## Zr4Ir7Ge6 (#229)
DFT (PBEsol) results
ΔEf: -0.8 eV per atom

## Mn5Ni (P-62m)
DFT (PBEsol) results
lowest optical phonon frequency at Γ (imaginary shown as negative): 193.8 cm-1

## LiNbO3-type magnesium metatitanate (#161), under biaxial strain of +2% in the (0001) plane
r²SCAN+rVV10 results
cell volume per atom: 10 Å³/atom
experimental value: unstrained MgTiO3 (R-3): volume 10.25 Å³/atom (diffraction)

## AgAuBi8 (#21)
DFT (PBEsol) results
cell volume per atom: 29 Å³/atom